Computed values

trirutile-type magnesium tantalate (100) surface, d_slab = 9.5 Å | HSE06@PBE | theoretical band gap 5.08 eV [lab value: MgTa2O6 (P42/mnm): optical gap 4.28 eV (at an unstated temperature, from the absorption edge in transmission, on a single crystal)]
TaPO5 in C2/c | PBE | theoretical band gap 3.73 eV
TiN (titanium mononitride), (001) slab, d_slab = 17.0 Å | LDA | theoretical band gap 0.00 eV [lab value: bulk TiN (rock-salt (B1), Fm-3m): band gap 0 eV (a metal, no gap)]
SnGeTe3Se, isolated sheet | HSE06 | theoretical band gap 0.00 eV
SiGe in I-4m2, (100) surface, 7.8 Å film, hydrogen-capped | PBE | theoretical band gap 1.11 eV [lab value: Si0.5Ge0.5 (alloy, amorphous): optical gap 1.45 eV (film, hydrogenated a-Si,Ge:H, about 50 at.% Ge, glow discharge, Tauc plot)]
ZnMgHgCdSe4 in Aem2 | PBEsol | theoretical band gap 0.52 eV
Ge2SSe in Pmc2_1, isolated sheet, 2 ML | HSE06@PBE | theoretical band gap 1.71 eV [lab value: bulk Ge2SSe (alloy, Pnma): band gap 1.28 eV (optical absorption)]
alpha-cesium lead trichloride | GW (G0W0 from PBEsol) | theoretical band gap 2.80 eV
Nb2MoTaHfC5 in Imm2 | PBEsol | theoretical band gap 0.00 eV
In4Ga2TeSe5 in Cm, sheet, 2 layers | optB88-vdW | theoretical band gap 0.73 eV
Ga2NP (11-20) surface in P3m1, d_slab = 3.5 Å | vdW-DF-C09 | theoretical band gap 2.21 eV
TiZnAs2S8 in C2, isolated sheet, 1-layer-thick film | HSE06 | theoretical band gap 1.36 eV
CrAgTe2 in R3m | LDA | theoretical band gap 0.00 eV
SnSiO4 (110) surface in C222_1, d_slab = 15.3 Å | HSE06@PBE | theoretical band gap 4.45 eV
SnSi3CGe3 in Cm, (010) surface, 3.8 Å film | HSE06 | theoretical band gap 0.00 eV
CoMgO2 (100) surface in Pmn2_1, d_slab = 4.9 Å | PBE0 (remark: not the ground state) | theoretical band gap 3.57 eV